Relaxed structures from a DFT study of interstitial Mn in AlSb (F-43m)

They can include metastable forms and reference structures, such as a clean host or a free molecule. Learned potentials proposed many of the starting structures, and made any amorphous part.

A periodic cell (Al27MnSb27, charge +3), relaxed in r2SCAN+rVV10:
55
Lattice="9.2372 0 -9.2372 0 9.2372 -9.2372 9.2372 9.2372 0" pbc="T T T"
Sb 10.759 10.777 -16.952
Sb 13.878 13.831 -16.925
Sb 16.943 16.945 -16.94
Al 9.24 6.197 -15.415
Al 12.305 9.298 -15.407
Al 12.341 15.383 -15.372
Sb 10.789 7.708 -13.858
Sb 7.686 10.78 -13.852
Sb 13.861 10.864 -13.855
Mn 13.855 13.756 -13.855
Sb 16.931 13.831 -13.878
Sb 13.858 16.925 -13.854
Sb 10.783 13.835 -13.838
Al 12.319 6.182 -12.32
Al 9.201 9.226 -12.339
Al 15.411 9.295 -12.302
Al 15.369 15.37 -12.343
Al 12.238 12.318 -12.242
Sb 10.789 4.616 -10.786
Sb 7.682 7.642 -10.791
Sb 13.861 7.703 -10.79
Sb 4.623 10.776 -10.789
Sb 16.953 10.778 -10.759
Sb 7.692 13.849 -10.782
Sb 13.83 13.83 -10.783
Sb 10.769 16.944 -10.769
Sb 10.74 10.694 -10.743
Al 6.136 9.224 -9.271
Al 6.171 3.065 -9.234
Al 9.235 6.143 -9.24
Al 3.059 6.196 -9.237
Al 15.417 6.195 -9.235
Al 12.339 9.226 -9.207
Al 9.241 12.357 -9.238
Sb 7.683 4.616 -7.69
Sb 10.788 7.642 -7.691
Sb 4.613 7.707 -7.685
Sb 7.737 10.693 -7.738
Sb 13.851 10.775 -7.684
Sb 10.784 13.85 -7.69
Al 6.176 0.003 -6.173
Al 9.232 3.07 -6.177
Al 6.155 6.184 -6.156
Al 6.243 12.317 -6.236
Al 3.09 3.099 -6.148
Al 9.273 9.225 -6.138
Sb 4.62 4.633 -4.619
Sb 7.686 7.706 -4.616
Sb 10.79 10.776 -4.622
Al 3.063 0.001 -3.062
Al 0.007 3.067 -3.063
Al 6.148 3.1 -3.088
Al 9.236 6.196 -3.058
Al -0.001 0.001 0
Al 3.064 3.067 -0.003

A periodic cell (Al27MnSb27, charge +3, atomic moments summing to 3.9 μB), relaxed in r2SCAN+rVV10 with forces of up to 0.17 eV/Å left:
55
Lattice="9.2372 0 -9.2372 0 9.2372 -9.2372 9.2372 9.2372 0" pbc="T T T"
Sb 10.777 10.756 -16.938
Sb 13.865 13.832 -16.915
Sb 16.945 16.925 -16.929
Al 6.189 9.238 -15.402
Al 9.247 12.291 -15.404
Sb 10.792 7.674 -13.85
Sb 7.703 10.771 -13.841
Sb 13.864 10.777 -13.848
Sb 10.804 13.835 -13.845
Mn 13.864 13.778 -13.845
Sb 16.927 13.84 -13.849
Sb 13.866 16.92 -13.846
Al 3.069 9.237 -12.289
Al 9.245 9.227 -12.346
Al 6.166 12.322 -12.312
Al 9.25 15.405 -12.284
Al 6.228 6.228 -12.245
Al 12.249 12.243 -12.225
Sb 10.797 4.604 -10.784
Sb 13.871 7.674 -10.776
Sb 4.633 10.77 -10.778
Sb 16.955 10.756 -10.755
Sb 7.706 13.835 -10.772
Sb 13.866 13.837 -10.78
Sb 10.787 16.925 -10.762
Sb 7.758 7.721 -10.712
Sb 10.745 10.7 -10.717
Al 6.189 3.056 -9.222
Al 9.251 6.101 -9.225
Al 3.07 6.168 -9.223
Al 0.01 9.221 -9.227
Al 6.124 9.228 -9.229
Al 12.378 9.228 -9.22
Al 3.068 12.291 -9.236
Al 9.251 12.341 -9.224
Al 6.19 15.404 -9.232
Sb 7.697 4.605 -7.672
Sb 4.627 7.672 -7.678
Sb 10.743 7.718 -7.736
Sb 7.754 10.701 -7.732
Sb 13.866 10.775 -7.674
Sb 10.794 13.838 -7.679
Al 0.01 6.17 -6.171
Al 12.273 6.223 -6.207
Al 3.066 9.233 -6.172
Al 6.247 12.245 -6.229
Al 3.096 3.086 -6.139
Al 6.164 6.155 -6.136
Al 9.257 9.228 -6.104
Sb 4.631 4.607 -4.607
Sb 7.705 7.676 -4.603
Sb 10.795 10.776 -4.609
Al 0.007 3.056 -3.052
Al 3.097 6.155 -3.079
Al 6.192 9.235 -3.048

A periodic cell (Al27MnSb27, charge +1, atomic moments summing to 3.8 μB), relaxed in r2SCAN+rVV10 with forces of up to 0.15 eV/Å left:
55
Lattice="9.2372 0 -9.2372 0 9.2372 -9.2372 9.2372 9.2372 0" pbc="T T T"
Al 15.398 15.411 -18.451
Sb 10.759 10.775 -16.929
Sb 13.849 13.854 -16.89
Sb 16.925 16.956 -16.924
Al 9.227 6.176 -15.406
Al 12.291 9.237 -15.397
Sb 16.942 13.855 -13.856
Sb 10.763 7.698 -13.845
Sb 7.696 10.806 -13.84
Sb 13.847 10.795 -13.847
Sb 10.802 13.859 -13.839
Mn 13.864 13.927 -13.833
Sb 13.839 17.026 -13.85
Al 9.229 3.069 -12.292
Al 6.136 6.2 -12.322
Al 12.305 6.163 -12.307
Al 9.208 9.226 -12.327
Al 15.397 9.235 -12.292
Al 9.238 15.412 -12.292
Al 12.261 12.255 -12.235
Sb 10.768 4.626 -10.767
Sb 7.683 7.696 -10.765
Sb 13.845 7.694 -10.763
Sb 4.615 10.806 -10.762
Sb 16.925 10.78 -10.762
Sb 7.689 13.868 -10.764
Sb 13.831 13.858 -10.755
Sb 10.77 16.954 -10.767
Sb 10.729 10.734 -10.738
Al 6.16 3.075 -9.226
Al 12.292 3.077 -9.217
Al 9.215 6.14 -9.236
Al 3.05 6.177 -9.224
Al 6.122 9.227 -9.242
Al 12.331 9.238 -9.22
Al 18.462 9.24 -9.232
Al 9.227 12.335 -9.227
Sb 7.686 4.625 -7.681
Sb 4.607 7.699 -7.683
Sb 10.733 7.722 -7.721
Sb 7.715 10.734 -7.727
Sb 13.84 10.801 -7.69
Sb 10.764 13.863 -7.689
Al 6.17 0.045 -6.171
Al 9.24 3.081 -6.158
Al 12.285 6.259 -6.167
Al 6.224 12.256 -6.192
Al 3.071 3.1 -6.148
Al 6.148 6.163 -6.145
Al 9.232 9.237 -6.124
Sb 4.607 4.634 -4.608
Sb 7.688 7.697 -4.605
Sb 10.764 10.801 -4.619
Al 6.148 3.102 -3.071
Al 3.043 0.047 -3.048

A periodic cell (Al27MnSb27, charge -1, atomic moments summing to 3.6 μB), relaxed in r2SCAN+rVV10:
55
Lattice="9.2372 0 -9.2372 0 9.2372 -9.2372 9.2372 9.2372 0" pbc="T T T"
Al 12.335 12.332 -18.467
Sb 13.908 13.868 -16.966
Sb 10.783 10.806 -16.925
Sb 16.95 16.957 -16.935
Al 12.336 9.275 -15.376
Al 12.375 15.347 -15.33
Sb 10.785 7.715 -13.863
Sb 7.705 10.779 -13.861
Sb 13.863 10.872 -13.85
Mn 13.841 13.808 -13.882
Sb 16.986 13.852 -13.902
Sb 13.851 17.028 -13.858
Sb 10.738 13.865 -13.806
Al 15.307 15.312 -12.407
Al 12.324 6.174 -12.316
Al 9.195 9.191 -12.321
Al 15.389 9.272 -12.325
Al 6.163 12.314 -12.313
Al 9.222 15.405 -12.287
Al 12.235 12.289 -12.238
Sb 10.788 4.626 -10.779
Sb 7.637 7.616 -10.839
Sb 13.869 7.715 -10.777
Sb 4.619 10.781 -10.765
Sb 16.936 10.807 -10.778
Sb 7.705 13.853 -10.767
Sb 10.771 16.956 -10.766
Sb 10.727 10.698 -10.74
Sb 13.804 13.857 -10.732
Al 6.156 9.192 -9.277
Al 9.241 0.028 -9.233
Al 6.142 3.092 -9.233
Al 3.054 6.164 -9.215
Al 9.229 6.163 -9.248
Al 12.312 9.199 -9.207
Al 9.239 12.292 -9.239
Al 6.189 15.407 -9.247
Sb 7.692 4.631 -7.693
Sb 10.81 7.631 -7.663
Sb 4.61 7.716 -7.692
Sb 7.74 10.7 -7.747
Sb 13.854 10.775 -7.71
Sb 10.772 13.844 -7.702
Al 6.16 0.02 -6.165
Al 3.084 3.075 -6.158
Al 0.025 6.162 -6.179
Al 6.157 6.177 -6.154
Al 9.268 9.199 -6.163
Al 6.242 12.289 -6.237
Al 9.235 3.096 -6.142
Sb 4.623 4.628 -4.617
Sb 7.697 7.715 -4.607
Sb 10.775 10.77 -4.626
Al 3.074 0.021 -3.071
Al 0.015 3.086 -3.096

A periodic cell (Al27MnSb27, charge -3, atomic moments summing to 2.5 μB), relaxed in r2SCAN+rVV10 with forces of up to 0.21 eV/Å left:
55
Lattice="9.2372 0 -9.2372 0 9.2372 -9.2372 9.2372 9.2372 0" pbc="T T T"
Sb 10.831 10.776 -16.967
Sb 13.99 13.765 -17.044
Sb 16.979 16.893 -16.979
Al 9.27 12.278 -15.424
Al 12.49 15.227 -15.413
Al 15.457 18.43 -15.45
Al 14.416 13.226 -14.432
Sb 17.044 13.717 -14.026
Sb 10.797 7.663 -13.898
Sb 7.736 10.736 -13.886
Sb 13.896 10.652 -13.895
Sb 13.876 17.069 -13.873
Sb 10.648 13.871 -13.82
Mn 13.05 14.646 -13.043
Al 15.425 15.197 -12.515
Al 12.42 12.272 -12.423
Al 9.253 9.172 -12.307
Al 6.192 12.27 -12.337
Sb 7.645 7.597 -10.873
Sb 10.805 4.599 -10.808
Sb 13.893 7.669 -10.806
Sb 4.678 10.74 -10.771
Sb 10.82 10.763 -10.831
Sb 16.969 10.772 -10.833
Sb 7.734 13.808 -10.786
Sb 10.818 16.921 -10.813
Sb 13.842 13.842 -10.649
Al 9.278 6.181 -9.28
Al 12.303 9.181 -9.263
Al 3.136 12.306 -9.279
Al 15.446 12.268 -9.26
Al 6.201 15.352 -9.298
Al 9.273 18.46 -9.274
Al 3.088 6.166 -9.182
Al 6.327 9.25 -9.235
Al 9.226 12.175 -9.228
Sb 7.74 4.601 -7.729
Sb 10.863 7.617 -7.654
Sb 4.686 7.716 -7.735
Sb 13.89 10.728 -7.734
Sb 10.794 13.804 -7.742
Sb 7.606 10.886 -7.6
Al 9.24 9.258 -6.314
Al 6.194 6.135 -6.187
Al 3.107 9.191 -6.192
Al 12.338 12.265 -6.191
Al 9.29 15.34 -6.207
Sb 4.656 4.58 -4.657
Sb 7.732 7.724 -4.683
Sb 10.784 10.737 -4.667
Al 3.1 0.047 -3.09
Al 3.106 6.125 -3.11
Al 9.166 6.181 -3.074
Al 6.192 9.191 -3.109
Al 9.281 12.301 -3.138

A periodic cell (Al27MnSb27, charge -2, atomic moments summing to 2.8 μB), relaxed in r2SCAN+rVV10 with forces of up to 0.22 eV/Å left:
55
Lattice="9.2372 0 -9.2372 0 9.2372 -9.2372 9.2372 9.2372 0" pbc="T T T"
Sb 10.831 10.753 -16.962
Sb 13.985 13.763 -17.045
Sb 16.987 16.887 -16.988
Al 15.458 18.438 -15.458
Al 9.262 12.271 -15.436
Al 12.478 15.241 -15.433
Al 14.413 13.243 -14.435
Sb 17.04 13.711 -14.031
Sb 10.795 7.653 -13.894
Sb 7.736 10.731 -13.882
Sb 13.874 10.668 -13.867
Sb 13.877 17.048 -13.87
Sb 10.65 13.872 -13.843
Mn 13.037 14.667 -13.036
Al 15.443 15.209 -12.505
Al 12.397 12.284 -12.395
Al 9.265 9.179 -12.311
Al 6.192 12.282 -12.338
Sb 7.663 7.605 -10.872
Sb 10.8 4.582 -10.809
Sb 13.887 7.658 -10.801
Sb 4.68 10.739 -10.774
Sb 16.968 10.748 -10.832
Sb 10.802 10.766 -10.805
Sb 7.747 13.81 -10.797
Sb 10.82 16.915 -10.813
Sb 13.857 13.863 -10.654
Al 9.276 6.173 -9.284
Al 12.309 9.184 -9.267
Al 3.133 12.296 -9.277
Al 15.444 12.264 -9.261
Al 6.204 15.345 -9.301
Al 9.278 18.456 -9.274
Al 3.101 6.174 -9.188
Al 6.322 9.251 -9.228
Al 9.22 12.19 -9.214
Sb 7.739 4.599 -7.738
Sb 10.852 7.621 -7.671
Sb 4.685 7.718 -7.727
Sb 13.884 10.729 -7.739
Sb 10.809 13.81 -7.75
Sb 7.604 10.894 -7.59
Al 9.233 9.255 -6.306
Al 6.19 6.138 -6.187
Al 3.115 9.191 -6.176
Al 12.344 12.28 -6.191
Al 9.295 15.334 -6.21
Sb 4.656 4.582 -4.654
Sb 7.73 7.714 -4.678
Sb 10.792 10.733 -4.671
Al 3.107 0.046 -3.093
Al 3.108 6.119 -3.112
Al 9.184 6.179 -3.084
Al 6.178 9.187 -3.114
Al 9.278 12.289 -3.142

A periodic cell (Al27MnSb27, atomic moments summing to 3.3 μB), relaxed in r2SCAN+rVV10:
55
Lattice="9.2372 0 -9.2372 0 9.2372 -9.2372 9.2372 9.2372 0" pbc="T T T"
Al 15.413 15.412 -18.47
Sb 10.766 10.804 -16.926
Sb 13.883 13.87 -16.941
Sb 16.93 16.963 -16.929
Al 12.308 9.275 -15.385
Al 18.47 15.411 -15.411
Al 12.346 15.39 -15.34
Sb 10.773 7.713 -13.857
Sb 16.944 13.867 -13.879
Sb 7.692 10.793 -13.842
Sb 13.845 10.865 -13.846
Sb 10.743 13.872 -13.81
Mn 13.85 13.92 -13.845
Sb 13.847 17.031 -13.844
Al 15.341 15.386 -12.351
Al 9.228 3.091 -12.312
Al 12.309 6.175 -12.308
Al 9.201 9.211 -12.322
Al 15.386 9.276 -12.308
Al 9.219 15.412 -12.274
Al 12.224 12.297 -12.23
Sb 10.772 4.632 -10.771
Sb 7.661 7.659 -10.791
Sb 13.857 7.714 -10.773
Sb 4.61 10.794 -10.764
Sb 16.927 10.805 -10.766
Sb 7.693 13.858 -10.757
Sb 10.76 16.965 -10.759
Sb 10.735 10.713 -10.736
Sb 13.81 13.868 -10.748
Al 6.126 9.209 -9.254
Al 9.226 0.025 -9.225
Al 6.144 3.092 -9.229
Al 12.312 3.092 -9.225
Al 9.226 6.159 -9.227
Al 12.323 9.212 -9.2
Al 9.227 12.309 -9.226
Al 12.275 15.409 -9.22
Sb 7.683 4.631 -7.681
Sb 4.597 7.706 -7.68
Sb 10.789 7.66 -7.664
Sb 7.718 10.708 -7.722
Sb 13.844 10.793 -7.692
Sb 10.758 13.857 -7.692
Al 6.162 0.031 -6.161
Al 6.23 12.292 -6.228
Al 3.068 3.091 -6.15
Al 9.229 3.091 -6.143
Al 6.143 6.168 -6.142
Al 9.252 9.21 -6.13
Sb 4.605 4.628 -4.605
Sb 7.68 7.708 -4.598
Sb 10.762 10.794 -4.613
Al 3.053 0.032 -3.057
Al 6.15 3.092 -3.067

A periodic cell (Al27MnSb27, atomic moments summing to 4.1 μB), relaxed in r2SCAN+rVV10 with forces of up to 0.12 eV/Å left:
55
Lattice="9.2372 0 -9.2372 0 9.2372 -9.2372 9.2372 9.2372 0" pbc="T T T"
Al 12.311 12.326 -18.451
Sb 10.763 10.786 -16.923
Sb 13.861 13.864 -16.896
Sb 16.927 16.95 -16.922
Al 9.247 6.174 -15.4
Al 12.308 9.251 -15.385
Al 9.237 12.329 -15.381
Sb 16.981 13.857 -13.868
Sb 13.83 17.014 -13.857
Sb 10.769 7.716 -13.843
Sb 7.693 10.796 -13.845
Sb 13.848 10.816 -13.841
Sb 10.792 13.863 -13.827
Mn 13.867 13.862 -13.825
Al 15.343 15.369 -12.35
Al 9.242 3.078 -12.3
Al 12.305 6.171 -12.304
Al 9.197 9.221 -12.314
Al 15.387 9.244 -12.303
Al 12.263 12.269 -12.226
Sb 10.773 4.63 -10.759
Sb 7.647 7.669 -10.805
Sb 13.842 7.71 -10.763
Sb 4.613 10.797 -10.762
Sb 16.923 10.791 -10.767
Sb 7.686 13.871 -10.769
Sb 10.765 16.95 -10.763
Sb 10.709 10.738 -10.731
Sb 13.816 13.859 -10.715
Al 6.142 9.225 -9.254
Al 9.223 0.009 -9.229
Al 6.152 3.082 -9.217
Al 3.052 6.177 -9.206
Al 9.207 6.16 -9.248
Al 15.391 6.171 -9.226
Al 12.311 9.246 -9.22
Al 9.225 12.333 -9.226
Sb 7.693 4.632 -7.684
Sb 4.614 7.716 -7.685
Sb 10.738 7.72 -7.715
Sb 7.722 10.741 -7.738
Sb 13.842 10.79 -7.689
Sb 10.767 13.863 -7.686
Al 6.159 0.03 -6.161
Al 12.283 6.227 -6.167
Al 6.227 12.274 -6.184
Al 3.073 3.093 -6.146
Al 6.152 6.172 -6.148
Al 9.237 9.248 -6.144
Sb 4.609 4.637 -4.609
Sb 7.692 7.715 -4.612
Sb 10.769 10.792 -4.612
Al 3.054 0.032 -3.055
Al 6.149 3.094 -3.071
Al 9.225 6.172 -3.064

A periodic cell (Al27MnSb27, charge +2, atomic moments summing to 4.4 μB), relaxed in r2SCAN+rVV10:
55
Lattice="9.2372 0 -9.2372 0 9.2372 -9.2372 9.2372 9.2372 0" pbc="T T T"
Sb 13.794 13.805 -16.969
Sb 16.945 16.973 -16.954
Sb 10.761 10.771 -16.883
Mn 15.363 15.403 -15.374
Sb 10.767 7.716 -13.824
Sb 7.699 10.793 -13.824
Sb 13.832 10.771 -13.831
Sb 10.763 13.849 -13.831
Sb 16.96 13.816 -13.797
Sb 13.803 16.985 -13.803
Al 9.231 9.253 -12.292
Al 12.302 12.314 -12.3
Al 6.148 6.17 -12.238
Sb 10.759 4.655 -10.764
Sb 7.702 7.719 -10.752
Sb 13.821 7.713 -10.773
Sb 4.637 10.774 -10.761
Sb 10.763 10.792 -10.763
Sb 16.879 10.771 -10.765
Sb 7.69 13.846 -10.766
Sb 13.831 13.853 -10.762
Sb 10.755 16.904 -10.761
Al 6.142 3.097 -9.216
Al 3.075 6.159 -9.212
Al 9.207 6.156 -9.207
Al 6.141 9.22 -9.203
Al 12.292 9.249 -9.235
Al 9.222 12.312 -9.225
Sb 7.68 4.619 -7.681
Sb 4.607 7.688 -7.678
Sb 10.756 7.716 -7.701
Sb 7.691 10.771 -7.69
Sb 13.821 10.794 -7.705
Sb 10.76 13.851 -7.696
Al 6.14 0.084 -6.144
Al 3.069 3.095 -6.147
Al 9.214 3.097 -6.143
Al 6.141 6.148 -6.146
Al 0.042 6.165 -6.139
Al 12.246 6.163 -6.149
Al 3.082 9.219 -6.143
Al 9.204 9.216 -6.142
Al 6.143 12.26 -6.142
Sb 4.601 4.62 -4.611
Sb 7.676 7.683 -4.612
Sb 10.754 10.776 -4.642
Al 6.138 3.096 -3.077
Al 3.076 6.154 -3.082
Al 9.209 6.154 -3.079
Al 6.144 9.215 -3.084
Al 2.988 0.073 -2.994
Al 0.053 3.005 -2.99
Al 2.983 3 -0.062
Al 0.045 0.067 -0.049
Al 6.135 6.159 -0.05

A periodic cell (Al27MnSb27, charge +2, atomic moments summing to 4.4 μB), relaxed in r2SCAN+rVV10 with forces of up to 0.17 eV/Å left:
55
Lattice="9.2372 0 -9.2372 0 9.2372 -9.2372 9.2372 9.2372 0" pbc="T T T"
Sb 10.766 10.804 -16.87
Sb 13.827 13.855 -16.892
Sb 16.879 16.977 -16.887
Al 15.369 12.325 -15.359
Al 9.213 6.182 -15.284
Al 12.302 9.259 -15.348
Sb 10.76 7.739 -13.809
Sb 7.687 10.762 -13.846
Sb 13.83 10.803 -13.819
Sb 10.743 13.862 -13.831
Sb 16.895 13.861 -13.817
Sb 13.815 16.903 -13.837
Al 9.207 3.103 -12.273
Al 6.13 6.162 -12.274
Al 12.266 6.165 -12.273
Al 9.195 9.236 -12.266
Al 15.358 9.254 -12.294
Al 12.276 12.325 -12.294
Sb 13.815 7.717 -10.767
Sb 10.747 10.787 -10.757
Sb 16.889 10.797 -10.764
Sb 7.594 13.8 -10.817
Sb 13.817 13.852 -10.761
Sb 10.781 16.99 -10.772
Sb 10.746 4.627 -10.739
Sb 7.664 7.694 -10.748
Sb 4.565 10.773 -10.729
Al 9.217 0.107 -9.201
Al 6.127 3.096 -9.216
Al 12.277 3.101 -9.201
Al 3.117 6.171 -9.203
Al 9.197 6.155 -9.213
Al 15.298 6.166 -9.216
Al 6.134 9.23 -9.224
Al 12.257 9.225 -9.219
Al 9.204 12.276 -9.207
Mn 9.155 15.385 -9.248
Sb 7.659 4.622 -7.68
Sb 4.592 7.73 -7.657
Sb 10.729 7.695 -7.684
Sb 7.643 10.785 -7.674
Sb 13.807 10.781 -7.712
Sb 10.784 13.842 -7.623
Al 6.132 6.159 -6.156
Al 12.26 6.162 -6.151
Al 9.182 9.22 -6.164
Al 6.049 0.051 -6.095
Al 3.092 3.009 -6.071
Al 9.193 3.104 -6.137
Sb 4.568 4.659 -4.606
Sb 7.637 7.714 -4.603
Sb 10.685 10.773 -4.606
Al 6.03 2.994 -3.152
Al 3.088 0.063 -3.134
Al 9.194 6.176 -3.111

A periodic cell (Al27MnSb27, charge +1, atomic moments summing to 3.7 μB), relaxed in r2SCAN+rVV10:
55
Lattice="9.2372 0 -9.2372 0 9.2372 -9.2372 9.2372 9.2372 0" pbc="T T T"
Sb 16.93 16.933 -17.016
Sb 10.773 10.785 -16.949
Sb 13.842 13.84 -16.944
Al 12.323 9.273 -15.4
Al 15.347 12.301 -15.382
Al 12.301 15.347 -15.392
Sb 10.799 7.662 -13.927
Sb 7.661 10.804 -13.918
Sb 16.979 13.837 -13.944
Sb 13.826 16.972 -13.933
Sb 13.833 10.79 -13.806
Sb 10.788 13.833 -13.813
Al 6.257 6.252 -12.499
Al 9.161 9.158 -12.479
Al 15.384 9.236 -12.306
Al 18.467 12.323 -12.328
Al 9.236 15.382 -12.31
Al 12.337 12.328 -12.246
Sb 10.77 4.612 -10.793
Sb 7.701 7.7 -10.814
Sb 13.829 7.699 -10.784
Sb 10.577 10.614 -10.76
Sb 4.611 10.773 -10.793
Sb 16.914 10.801 -10.787
Sb 7.684 13.842 -10.789
Sb 14.008 14.046 -10.835
Sb 10.775 16.945 -10.799
Mn 12.334 12.266 -9.683
Al 6.183 3.148 -9.258
Al 3.14 6.236 -9.27
Al 9.227 6.151 -9.269
Al 6.153 9.232 -9.268
Al 12.24 9.156 -9.228
Al 9.13 12.245 -9.223
Sb 10.8 13.825 -7.791
Sb 7.708 4.643 -7.681
Sb 10.737 7.649 -7.66
Sb 4.638 7.729 -7.675
Sb 7.642 10.739 -7.651
Sb 13.814 10.788 -7.743
Al 9.259 3.093 -6.165
Al 15.416 9.223 -6.219
Al 9.239 15.408 -6.245
Al 3.063 3.086 -6.138
Al 6.162 6.171 -6.149
Al 9.219 9.217 -6.139
Sb 4.617 4.629 -4.627
Sb 7.69 7.692 -4.591
Sb 10.759 10.774 -4.625
Al 6.14 3.072 -3.09
Al 3.066 6.149 -3.087
Al 12.316 9.245 -3.097
Al 0.006 0.028 -0.033
Al 3.072 3.073 -0.017
Al 6.126 6.133 -0.025

A periodic cell (Al27MnSb27, atomic moments summing to 3 μB), relaxed in r2SCAN+rVV10:
55
Lattice="9.2372 0 -9.2372 0 9.2372 -9.2372 9.2372 9.2372 0" pbc="T T T"
Sb 10.814 10.782 -16.916
Sb 13.754 13.89 -16.929
Sb 16.978 17.087 -16.905
Mn 16.15 14.684 -16.096
Al 9.277 6.173 -15.365
Al 12.351 9.254 -15.363
Al 9.271 12.329 -15.386
Sb 13.908 16.943 -13.851
Sb 10.804 7.719 -13.826
Sb 7.741 10.813 -13.821
Sb 13.896 10.809 -13.84
Sb 10.795 13.87 -13.833
Sb 16.978 13.886 -13.69
Al 12.357 6.189 -12.283
Al 3.129 9.241 -12.31
Al 9.274 9.262 -12.285
Al 15.428 9.26 -12.296
Al 6.2 12.347 -12.297
Al 12.352 12.344 -12.3
Al 9.257 15.404 -12.308
Al 6.166 6.193 -12.238
Sb 10.821 4.63 -10.758
Sb 4.68 10.774 -10.773
Sb 10.825 10.8 -10.754
Sb 16.98 10.785 -10.754
Sb 7.744 13.874 -10.764
Sb 10.833 16.922 -10.782
Sb 7.741 7.722 -10.742
Sb 13.905 7.72 -10.738
Sb 13.876 13.868 -10.733
Al 0.088 9.248 -9.264
Al 3.106 12.279 -9.259
Al 6.205 3.095 -9.22
Al 3.114 6.166 -9.197
Al 9.275 6.163 -9.216
Al 6.2 9.243 -9.204
Al 12.358 9.257 -9.208
Al 9.28 12.336 -9.215
Al 6.216 15.406 -9.223
Sb 7.729 4.639 -7.674
Sb 4.648 7.72 -7.67
Sb 10.797 7.727 -7.683
Sb 7.735 10.79 -7.683
Sb 13.881 10.824 -7.68
Sb 10.813 13.879 -7.671
Al 6.175 0.08 -6.12
Al 3.115 3.116 -6.138
Al 6.189 6.178 -6.134
Al 12.3 6.197 -6.118
Al 9.257 9.25 -6.144
Al 6.198 12.328 -6.15
Sb 4.651 4.646 -4.589
Sb 7.725 7.722 -4.598
Sb 10.829 10.775 -4.621
Al 0.084 3.047 -3.045

A periodic cell (Al27MnSb27, charge -1, atomic moments summing to 3.7 μB), relaxed in r2SCAN+rVV10 with forces of up to 0.16 eV/Å left:
55
Lattice="9.2372 0 -9.2372 0 9.2372 -9.2372 9.2372 9.2372 0" pbc="T T T"
Al 9.223 9.258 -18.433
Al 15.413 15.427 -18.41
Sb 10.781 10.815 -16.879
Sb 16.945 16.957 -16.878
Sb 13.937 13.933 -16.83
Al 12.306 9.247 -15.369
Al 6.17 9.254 -15.365
Al 12.355 15.423 -15.358
Al 9.237 6.173 -15.34
Al 15.443 12.375 -15.323
Sb 10.797 7.7 -13.81
Sb 7.726 10.791 -13.832
Sb 13.859 10.803 -13.847
Sb 17.018 13.847 -13.754
Sb 10.779 13.891 -13.84
Sb 13.898 16.942 -13.835
Al 6.195 6.168 -12.293
Al 9.255 9.245 -12.285
Al 15.373 9.26 -12.286
Al 12.314 12.336 -12.305
Sb 13.869 7.695 -10.755
Sb 4.675 10.769 -10.808
Sb 7.676 13.877 -10.752
Sb 13.846 13.891 -10.768
Sb 10.762 16.946 -10.768
Sb 7.74 7.691 -10.74
Sb 10.786 10.797 -10.747
Sb 16.877 10.804 -10.726
Sb 10.919 4.638 -10.629
Al 9.257 6.133 -9.206
Al 3.062 6.173 -9.23
Al 6.171 9.234 -9.238
Al 12.312 9.222 -9.22
Al 9.223 12.331 -9.22
Al 15.338 12.326 -9.214
Mn 3.305 12.309 -9.079
Sb 7.672 4.623 -7.682
Sb 4.605 7.72 -7.693
Sb 10.778 7.691 -7.665
Sb 7.676 10.801 -7.677
Sb 13.844 10.771 -7.682
Sb 10.758 13.888 -7.686
Al 9.235 9.253 -6.167
Al 12.313 12.326 -6.189
Al 9.232 3.107 -6.132
Al 6.154 6.189 -6.146
Sb 10.799 10.792 -4.663
Sb 4.615 4.626 -4.631
Sb 7.692 7.731 -4.599
Al 6.174 3.096 -3.092
Al 3.094 6.146 -3.052
Al 9.219 6.162 -3.06
Al 12.327 9.233 -3.096
Al 0.09 3.056 -2.976
Al 1.749 1.773 -1.304

A periodic cell (Al27MnSb27, charge +1, atomic moments summing to 3.8 μB), relaxed in r2SCAN+rVV10 with forces of up to 0.18 eV/Å left:
55
Lattice="9.2372 0 -9.2372 0 9.2372 -9.2372 9.2372 9.2372 0" pbc="T T T"
Sb 10.722 10.808 -16.932
Sb 13.841 13.846 -16.949
Sb 16.888 16.922 -16.947
Al 12.274 9.23 -15.396
Al 15.353 12.28 -15.394
Al 18.426 15.377 -15.416
Al 9.122 12.25 -15.308
Sb 10.722 7.683 -13.878
Sb 13.81 10.76 -13.859
Sb 16.888 13.844 -13.876
Sb 13.793 16.923 -13.854
Sb 7.588 10.717 -13.833
Sb 10.703 13.828 -13.8
Al 9.202 9.219 -12.331
Al 15.345 9.213 -12.333
Al 12.283 12.272 -12.302
Al 15.326 15.349 -12.343
Sb 10.724 4.608 -10.801
Sb 7.594 7.71 -10.834
Sb 13.806 7.679 -10.801
Sb 4.566 10.731 -10.808
Sb 10.719 10.754 -10.778
Sb 16.885 10.753 -10.803
Sb 7.638 13.828 -10.778
Sb 13.807 13.837 -10.774
Sb 10.721 16.917 -10.771
Al 9.145 6.205 -9.33
Al 15.351 6.158 -9.269
Al 12.283 9.218 -9.268
Al 18.416 9.235 -9.251
Al 15.363 12.283 -9.258
Al 6.097 9.224 -9.229
Al 9.186 12.298 -9.245
Al 12.263 15.373 -9.241
Sb 7.686 4.603 -7.711
Sb 4.56 7.682 -7.709
Sb 10.708 7.696 -7.732
Sb 7.645 10.761 -7.713
Sb 13.808 10.763 -7.715
Sb 10.724 13.836 -7.711
Mn 10.774 4.664 -7.54
Al 6.115 6.151 -6.172
Al 9.162 9.216 -6.168
Al 15.323 9.2 -6.191
Al 12.264 12.295 -6.182
Al 12.274 6.15 -6.139
Sb 4.571 4.596 -4.654
Sb 7.644 7.68 -4.628
Sb 10.723 10.757 -4.65
Al 6.086 3.079 -3.081
Al 3.047 6.148 -3.115
Al 9.152 6.155 -3.062
Al 12.228 9.214 -3.092
Al 9.177 12.282 -3.108
Al 3.085 3.054 -0.051
